First-principles data

With HSE, we obtain for BaMgAl3 (space group I-4m2) (+2% strain along the [100] axis, no transverse cell relaxation) a density of states N(E) averaged over approximately EF ± 0.2 eV of 0.295 states/eV per atom, an E_strain of 2.685 meV/atom and a uniaxial tensile stress (negative in compression) of 1.655 GPa.

Calculations on Mg4BiSbN6 (space group Cm) with HSE yield a computed electronic band gap of 2.03 eV.

With PBEsol+D3(BJ), we obtain for Li2TlGaTe4 (space group I-4) (+2% strain along the [001] axis, no transverse cell relaxation) an E_strain of 1.475 meV/atom and a uniaxial tensile stress (negative in compression) of 0.841 GPa.

Calculations on Ca2CdWO6 (space group R3) with r²SCAN (remark: doubtful: two programs disagree under PBEsol) yield a c-axis length of 14.30 Å.

With PET-OMAD-S (machine-learned potential), we obtain for Ir3Ga (space group I4/mcm) a single-crystal elastic constant C44 of 113.3 GPa, a Poisson's ratio νH in the Hill approximation of 0.320, a polycrystalline longitudinal sound velocity of 4.826 km s⁻¹, a polycrystalline transverse sound velocity of 2.483 km s⁻¹ and a Debye temperature ΘD from the average sound velocity of 343.1 K.

Calculations on CsClI6 (space group R-3m) with HSE12 yield a computed minimum direct band gap of 2.418 eV.

Calculations on Ta2NbIr (space group Fm-3m) with GGA-PBEsol yield a lowest zone-center optical phonon frequency (negative if imaginary) of 145.6 cm⁻¹.

With r²SCAN, we obtain for SrCa2SSe2 (space group Immm) an a-axis length of 4.220 Å, a b of 5.973 Å, a c-axis length of 12.67 Å, a density of 3.719 g/cm³, an average nearest-neighbor distance of 2.952 Å and a d_min(S–first shell) of 2.933 Å.

With MACE-MPA-0 (machine-learned potential), we obtain for Li2SrSnTe2Se2 (space group Fmm2) a compression modulus of 26 GPa.

Calculations on BaLuO6Br (space group P312) (pressure: 6 GPa) with PBEsol+D3 yield a volume per atom of 14.5 Å3/atom.

With GGA-PBEsol, we obtain for TiAu2Sn (space group P4/mmm) (remark: without LO-TO splitting) a highest optical phonon frequency at Γ of 219 cm⁻¹.

With r2SCAN+SOC, we obtain for V6Mo3Al2Zn (space group Immm) a volume per atom of 14.1 Å3/atom.

With BEEF-vdW, we obtain for GaAl2As2Sb (space group Imm2) (+3.6% biaxial strain in the (010) plane) a volume per atom of 27.3 Å3/atom.

Calculations on Nb2FeZn3 (space group R-3m) with GGA-PBEsol yield a net magnetic moment μ of 0.00 μB/atom.

With r²SCAN, we obtain for B2 CoGa (space group Pm-3m) (pressure: 3 GPa) a volume per atom of 11.3 Å3/atom. Experimentally, CoGa (Pm-3m) at ambient pressure has a volume of 11.98 Å³/atom (diffraction).

With HSE, we obtain for MnPt5 (space group Cmmm) (remark: without LO-TO splitting) a highest optical phonon frequency at Γ of 220 cm⁻¹.

With mBEEF, we obtain for CaLaRu2Sn2 (space group P4mm) a density of states N(E) averaged over approximately EF ± 0.2 eV of 0.562 states/eV per atom.

Calculations on ZrRu3Si2 (space group P6/mmm) with r²SCAN yield a density of states N(E) averaged over approximately EF ± 0.2 eV of 0.672 states/eV per atom, a G_VRH of 107.3 GPa, a VRH Young's modulus of 277.6 GPa, a single-crystal elastic constant C11 of 341.7 GPa, a single-crystal elastic constant C12 of 121.4 GPa and a single-crystal elastic constant C13 of 183.8 GPa.

Calculations on Rh2In3 (space group P-3m1) (-2.4% uniaxial strain along [0001]) with HISS yield a volume per atom of 18.7 Å3/atom.

With r2SCAN+D3(BJ), we obtain for PdPtNi2Te8 (space group C2/m) a volume per atom of 23.5 Å3/atom.

Calculations on CdBe2S2Se (space group Imm2) with DD-r2SCANH yield a computed minimum direct band gap of 3.196 eV.

With r²SCAN, we obtain for Be2CdZnSe2S2 (space group C2) (remark: without LO-TO splitting) a highest optical phonon frequency at Γ of 526 cm⁻¹.

Calculations on CsRbHgF6 (space group P3m1) with PET-MAD-S 1.6 (machine-learned potential) yield a volume per atom of 18.2 Å3/atom.

With PBE0-1/3, we obtain for Li2PbSSe2 (space group Cmc21) a computed electronic band gap of 3.05 eV.